TaLi2AsO6 in R3
functional: CHGNet 0.3.0+D3(BJ) (machine-learned potential)
volume: 10.3 Å³ per atom

SnGeSe4 in P2/m, +2% uniaxial strain along [001]
functional: SCAN
remark: doubtful
density of states within about 0.2 eV of the Fermi level: 0.092 states/eV per atom

CsO in Immm, +3% uniaxial strain along [001]
functional: HSE06@PBE
calculated band gap: 3.44 eV

Fe3OsB8 in Amm2
functional: rev-vdW-DF2
remark: doubtful: it includes the strain energy of another functional's geometry
formation energy: -0.25 eV per atom

Ag2LiP in Fm-3m
functional: SevenNet-l3i5 (machine-learned potential)
volume: 16.2 Å³ per atom

GeSn2N4 in P21/m, -2% uniaxial strain along [001]
functional: AM05
electron effective mass: 0.11 electron masses

GaP in F-43m, on the lattice of InP
functional: GFN1-xTB (tight binding)
longitudinal speed of sound in a polycrystal: 4.633 km/s
transverse speed of sound in a polycrystal: 2.996 km/s
elastic Debye temperature: 327.7 K
observed: unstrained GaP (sphalerite, F-43m): Debye temperature 446 K

rutile MgF2 in P42/mnm
functional: HSE03
calculated band gap: 9.02 eV
observed: band gap 12.2 eV

ordered Sn0.1Si0.4Ge0.5 in I-4
functional: PET-MAD-S 1.6 (machine-learned potential)
formation energy: 0.03 eV per atom

skutterudite-type NiSb3, -1.5% biaxial strain in the (110) plane
functional: r2SCAN
density of states within about 0.4 eV of the Fermi level: 0.496 states/eV per atom
energy relative to the unstrained cell: 4.863 meV/atom
mean in-plane stress, positive in tension: -2.171 GPa

ordered Cd0.5Hg2.5Sb2 in P-42m
functional: PBEsol
remark: doubtful
density of states within about 0.2 eV of the Fermi level: 0.410 states/eV per atom

As2SeTe2 in R3m
functional: PBE+D3(BJ)
density: 6.385 g/cm³
mean distance to the nearest neighbour: 2.782 Å
lattice constant a: 3.970 Å
lattice constant c: 27.67 Å
shortest distance from Te to another atom: 2.808 Å

Pb2Cd3SiCl18, two-dimensional crystal, on the lattice of Zn3Pb2SiCl18
functional: PBEsol
calculated band gap: 1.56 eV

V3In3As8 in Pm
functional: PBEsol
formation energy: 0.06 eV per atom

GaInO3 in R-3, -3% uniaxial strain along [11-20]
functional: PET-OMat-S (machine-learned potential)
volume: 11.5 Å³ per atom
observed: unstrained GaInO3 (P63/mmc): volume 11.42 Å³/atom (diffraction)

LiInO in P4/mmm, -2.25% biaxial strain in the (001) plane
functional: SevenNet-l3i5 (machine-learned potential)
lowest optical phonon at the zone centre (negative if imaginary): 124.9 cm⁻¹

Ga3N2P in P3m1, -1.2% biaxial strain in the (0001) plane
functional: LDA
density of states within about 0.4 eV of the Fermi level: 0.069 states/eV per atom

In2TeS in Fmmm, -0.8% uniaxial strain along [001]
functional: r2SCAN
energy relative to the unstrained cell: 0.213 meV/atom
uniaxial stress, positive in tension: -0.277 GPa

Ca2ZnN2 in I4/mmm, -2.4% uniaxial strain along [110]
functional: PBE
energy relative to the unstrained cell: 3.936 meV/atom
uniaxial stress, positive in tension: -3.369 GPa

tennantite (Cu12As4S13), +2% biaxial strain in the (001) plane
functional: PET-OMAD-S (machine-learned potential)
energy relative to the unstrained cell: 3.748 meV/atom
mean in-plane stress, positive in tension: 1.653 GPa

calcite-type GaBO3 in R-3c, -2.4% biaxial strain in the (0001) plane
functional: r2SCAN
electron effective mass: 0.62 electron masses

tetragonal WSi2 in I4/mmm, -2.4% biaxial strain in the (001) plane
functional: PET-MAD-S 1.6 (machine-learned potential)
energy relative to the unstrained cell: 24.70 meV/atom
mean in-plane stress, positive in tension: -13.21 GPa

Ga2NAs in P3m1
functional: PET-MAD-S 1.6 (machine-learned potential)
formation energy: -0.17 eV per atom

AgCNS in P63mc
functional: LDA
volume: 20.4 Å³ per atom
observed: AgCNS (C2/c): volume 17.71 Å³/atom (diffraction)